Computed values

Compound, Space group, System, experiment, Theory, Result
SnBiAgS₄, Imma, "point defect Ti_Sn, sublattice concentration 1/4", -, r²SCAN, lattice constant a 7.658 Å; lattice constant b 7.899 Å; lattice constant c 11.17 Å; mean distance from the doped site to its 6 nearest neighbours 2.486 Å; change in volume per atom -2.045 %
ThPt4Ge12, Im-3, "Zn substituting for Pt, 1 in 8", -, r²SCAN, lattice constant a 8.632 Å; mean distance from the doped site to its 6 nearest neighbours 2.531 Å; change in volume per atom 0.162 %
CaC₂N₂S₂, C2/c, "point defect Y_Ca, 12.5% Y doping", -, r²SCAN, lattice constant a 9.751 Å; lattice constant b 6.397 Å; lattice constant c 7.717 Å; mean distance from the doped site to its 4 nearest neighbours 2.423 Å; change in volume per atom -0.718 %
PdMgF₄, Cmmm, -, -, r²SCAN, lattice constant a 6.520 Å; lattice constant b 6.712 Å; lattice constant c 3.390 Å; density 4.627 g/cm³; mean distance to the nearest neighbour 1.986 Å; shortest distance between two atoms 1.931 Å
α2-AlTi₃, -, "point defect In_Ti, sublattice concentration 1/18", -, r²SCAN, lattice constant a 5.787 Å; lattice constant c 4.648 Å; mean distance from the doped site to its 12 nearest neighbours 2.911 Å; change in volume per atom 1.203 %
GaAgRbF₆, C2, -, -, GGA-PBEsol, lattice constant a 5.735 Å; lattice constant b 9.407 Å; lattice constant c 5.908 Å; density 3.931 g/cm³; mean distance to the nearest neighbour 2.024 Å; β of the conventional cell 91.78 °
Na2CdSnO4, P2/m, -, -, r²SCAN, lattice constant a 5.730 Å; lattice constant b 3.220 Å; lattice constant c 5.752 Å
Ru₂Y₂BSi₂, C2/m, -, -, r²SCAN, lattice constant a 10.79 Å; lattice constant b 4.141 Å; lattice constant c 6.929 Å
calciotantite (Ta₄CaO₁₁), -, "point defect Se_O (site 3 of 3), sublattice concentration 1/22", -, HSE06, lattice constant a 6.207 Å; lattice constant c 12.44 Å; mean distance from the doped site to its 2 nearest neighbours 2.585 Å; change in volume per atom 2.481 %
AgFe₁₁Ge₄, P4̄3m, -, -, r²SCAN, lattice constant a 5.844 Å
BaAl2Ge2, I4/mmm, -, "a = 4.185, c = 13.453 Å (diffraction)", GGA-PBEsol, lattice constant a 4.248 Å; lattice constant c 12.60 Å; density 4.914 g/cm³; mean distance to the nearest neighbour 2.771 Å; shortest distance between two atoms 2.608 Å
CaSrPI, R3m, -, -, r²SCAN, lattice constant a 4.418 Å; lattice constant c 22.93 Å
Ni₂Hf₃Ge₃, Cmcm, "point defect Zr_Hf (9-fold site), 8.33% Zr doping", -, r²SCAN, lattice constant a 3.897 Å; lattice constant b 9.917 Å; lattice constant c 13.18 Å; mean distance from the doped site to its 9 nearest neighbours 2.882 Å; change in volume per atom 0.277 %
Ga₅CoY, P4/mmm, "point defect Ni_Co, sublattice concentration 1/4", -, r²SCAN, lattice constant a 4.195 Å; lattice constant c 6.751 Å; mean distance from the doped site to its 8 nearest neighbours 2.471 Å; change in volume per atom 0.428 %
HfB, Cmcm, -, "HfB (cubic B1, Fm-3m): density 12.8 g/cm³ (theoretical, from lattice)", r²SCAN, lattice constant a 3.507 Å; lattice constant b 9.136 Å; lattice constant c 3.222 Å; density 12.18 g/cm³; mean distance to the nearest neighbour 2.209 Å; shortest distance between two atoms 1.910 Å
MoTa₂Si₂, P4/mbm, "point defect Ge_Si, sublattice concentration 1/12", -, r²SCAN, lattice constant a 6.561 Å; lattice constant c 3.544 Å; mean distance from the doped site to its 9 nearest neighbours 2.625 Å; change in volume per atom 0.491 %
Y₈SiTe₃Se₃, R3̄m, -, -, r²SCAN, lattice constant a 8.311 Å; lattice constant c 20.97 Å
Ti₅Ge, C2/m, -, -, r²SCAN, lattice constant a 3.943 Å; lattice constant b 13.02 Å; lattice constant c 3.844 Å
Mo2GaC MAX phase, P63/mmc, "Br substituting for C, 1 in 8", -, r²SCAN, lattice constant a 3.106 Å; lattice constant c 13.24 Å; mean distance from the doped site to its 6 nearest neighbours 2.563 Å; change in volume per atom 4.431 %
zircon-type VLuO₄, -, "point defect Zn_V, sublattice concentration 1/6", -, r²SCAN, lattice constant a 7.018 Å; lattice constant c 6.287 Å; mean distance from the doped site to its 4 nearest neighbours 1.848 Å; change in volume per atom 1.213 %
TiTe, Pnma, -, -, r²SCAN, lattice constant a 6.790 Å; lattice constant b 3.784 Å; lattice constant c 6.718 Å; density 6.753 g/cm³; mean distance to the nearest neighbour 2.702 Å; shortest distance between two atoms 2.702 Å
CsAuI4O12, C2, "N substituting for O (site 3 of 6), 2.78% N", -, HSE06, lattice constant a 14.08 Å; lattice constant b 5.975 Å; lattice constant c 8.432 Å; mean distance from the doped site to its 2 nearest neighbours 1.987 Å; change in volume per atom 0.663 %
Ni₃PdLa₂As₄, P4̄m2, -, -, r²SCAN, lattice constant a 4.306 Å; lattice constant c 9.523 Å; density 8.086 g/cm³; mean distance to the nearest neighbour 2.581 Å; mean distance from Pd to its 4 nearest neighbours 2.523 Å
KCu3Se2, C2/m, "Ni substituting for Cu (9-fold site), 1 in 18", -, r²SCAN, lattice constant a 15.09 Å; lattice constant b 4.002 Å; lattice constant c 8.411 Å; mean distance from the doped site to its 9 nearest neighbours 2.638 Å; change in volume per atom -0.274 %